Computed values

formula & symmetry & system & method & remark & result & lab value \\
\hline
Pt$_{4}$RuTa & F-43m & - & HISS & - & minimum optical phonon frequency ω$_{min}$ at the Γ point (imaginary modes negative) -55.28 1/cm & - \\
NbTiZn$_{2}$ & P4/mmm & - & PBEsol+DMFT & - & largest long-lived d-shell local moment in the paramagnetic state 0.213 μB; largest equal-time local magnetic moment of any d shell 1.769 μB; quasiparticle mass enhancement 1.196 & - \\
CuMoTi & P4/nmm & - & DFT-LDA & doubtful: it includes the strain energy of another functional's geometry & ΔE$_{f}$ -0.15 eV atom⁻¹ & - \\
GaAl4N5 & Immm & at 3 GPa & PET-OMat-S (machine-learned potential) & - & average κ$_{L}$ at 300 K 23.68 W m⁻¹ K⁻¹; mean phonon thermal conductivity κ$_{ph}$ at 300 K, excluding phonon-isotope scattering 23.80 W m⁻¹ K⁻¹ & - \\
CaZrO3 & Cmcm & - & r2SCAN+D3(BJ) & - & ΔE$_{f}$ -3.60 eV atom⁻¹ & CaZrO3 (Pnma): formation enthalpy = -1767 kJ/mol (298 K, Kubaschewski's thermochemical tables) \\
Ga$_{3}$HfTi$_{2}$ & P-3m1 & - & HSE06 hybrid DFT & doubtful: it includes the strain energy of another functional's geometry & ΔE$_{f}$ -0.30 eV atom⁻¹ & - \\
InOSn$_{3}$ & Pm-3m & - & DFT (PBEsol) & - & ΔE$_{f}$ -0.31 eV atom⁻¹ & - \\
SrIn2O4 & Pnma & - & MACE-MPA-0 (machine-learned potential) & - & ΔE$_{f}$ -2.12 eV atom⁻¹ & - \\